First-principles data

We ran DFT-r2SCAN on Cr3WV2 (Cmmm) and found that its largest atomic moment is 1.88 μB, its magnetisation is 0.00 T, its size of the spin polarisation at Fermi level is 0.00 % and its lead of parallel spins over the best other order is -26 meV per magnetic atom.

We ran DFT-r2SCAN on Tc2LaSi2 (Imma) and found that its net moment is 0.00 μB per atom.

We ran DFT-r2SCAN on the (110) face of Zn2TeS (I-42d) and found that its surface energy is 0.38 J/m².

When the (101) face of Sn2BeMgP4 (I-4) is calculated with DFT-r2SCAN (remark: may be polar), the surface energy is 1.03 J/m².

When Pb3AgZr5 (P63/mcm) is calculated with DFT-r2SCAN, the shear modulus is 53 GPa and the Young's modulus is 136 GPa.

We ran G₀W₀@r2SCAN (with r2SCAN's spin-orbit coupling added) on ZrGeO4 (I41/a) and found that its calculated least direct gap by G0W0 with spin-orbit coupling is 6.48 eV and its calculated excess of the least direct gap over the band gap by G0W0 with spin-orbit coupling is 0.16 eV.

We ran DFT-r2SCAN on ZrSc3O (P4/mmm) and found that its width of the hyperbolic range of photon energy is 0.00 eV, its chroma C* is 5, its lightness L* is 74, its redness a* is 5, its yellowness b* is 1 and its least plasma energy over polarisations is 2.25 eV.

When Ca5B3N6 (Im-3m) is calculated with DFT-r2SCAN, the shear modulus is 45 GPa and the Young's modulus is 116 GPa.

We ran DFT-r2SCAN on GaNi7As2 (I4/mmm) and found that its mean ε2 of the transitions between bands from 800 to 2500 nm is 47.2, its mean absorption of a small sphere in water from 700 to 1350 nm is 3.7 μm² per μm³ and its mean absorption of a small sphere in water from 400 to 700 nm is 20.8 μm² per μm³.

When In2HgTe2 (P21/m) is calculated with r2SCAN+rVV10, the volume is 30.1 Å³ per atom.

We ran DFT-r2SCAN on La2OS2 (P21/c) and found that its energy of formation is -3.00 eV per atom.

We ran PBEsol, from the optical spectrum on Pd5La (P6/mmm) (wavelength: 633, thickness: 10) and found that its plasma energy of the free electrons is 4.09 eV.

When alpha-PbO2-type SnO2 (Pbcn) is calculated with DFT-r2SCAN, the bulk modulus is 200 GPa. As measured, SnO2 (Pbcn) has a bulk modulus of 199 GPa (powder, X-ray diffraction in a diamond anvil cell).

We ran r2SCAN+U+rVV10 on O1-NiO2 (P-3m1) and found that its shear modulus is 54 GPa and its Young's modulus is 134 GPa.

When Be2Si2AsP3 (C2) is calculated with DFT-HSE06, the volume is 17.1 Å³ per atom.

We ran DFT-HSE06 on Sn2BaO5 (Pbam) and found that its calculated band gap is 3.18 eV.

We ran r2SCAN+rVV10 on the (211) face of CdBeGe2As4 (I-42m) and found that its surface energy is 0.82 J/m².

When AlZnCuTe3 (Cm) is calculated with r2SCAN+rVV10, the lattice thermal conductivity along a at 300 K by the Boltzmann equation in r2SCAN is 10.77 W/(m K), the lattice thermal conductivity along b at 300 K by the Boltzmann equation in r2SCAN is 12.35 W/(m K), the lattice thermal conductivity along c at 300 K by the Boltzmann equation in r2SCAN is 10.32 W/(m K), the free path beyond which half of the heat is carried at 300 K by the Boltzmann equation in r2SCAN is 163.9 nm, the mean lattice thermal conductivity with one isotope of each element at 300 K by the Boltzmann equation in r2SCAN is 11.43 W/(m K) and the share of the heat-carrying phonons' scattering that is by four-phonon collisions at 300 K by the Boltzmann equation in r2SCAN is 16.2 %.

When TbCu4Ga (Cmmm) is calculated with DFT-r2SCAN, the shear modulus is 54 GPa and the Young's modulus is 142 GPa.

When CaGe4O9 (P321) is calculated with r2SCAN, averaged at 300 K, over all directions, the mean hole mass is 11.75 mₑ.

When Ni8U (I4/mmm) is calculated with DFT-r2SCAN, the net moment is 0.00 μB per atom.

When ScIn2Se4 (R-3m) is calculated with DFT-r2SCAN, the resistivity at 300 K of a square wire 8 nm wide in r2SCAN, with any correction for spin-orbit coupling is 324.6 μΩ cm, the Drude lifetime of the electrons at 300 K is 3.28 fs, the phonon-limited resistivity at 77 K by Ziman's formula in r2SCAN, with any correction for spin-orbit coupling is 70.21 μΩ cm, the plasma energy in r2SCAN is 2.18 eV, the rise of the phonon-limited resistivity with temperature at 300 K in r2SCAN, with any correction for spin-orbit coupling is 0.341 % per K and the ratio of the highest to the lowest resistivity by direction in r2SCAN, with any correction for spin-orbit coupling is 1.29.

We ran the Boltzmann equation for a metal (r2SCAN, scaled by Ziman's formula, with PBEsol's spin-orbit correction) on CaIrIn4 (Pmma) and found that its phonon-limited resistivity at 77 K by Ziman's formula in r2SCAN, with any correction for spin-orbit coupling is 4.60 μΩ cm.

We ran r2SCAN+rVV10 on CdSnBiSb (R3m) and found that its volume is 36.2 Å³ per atom.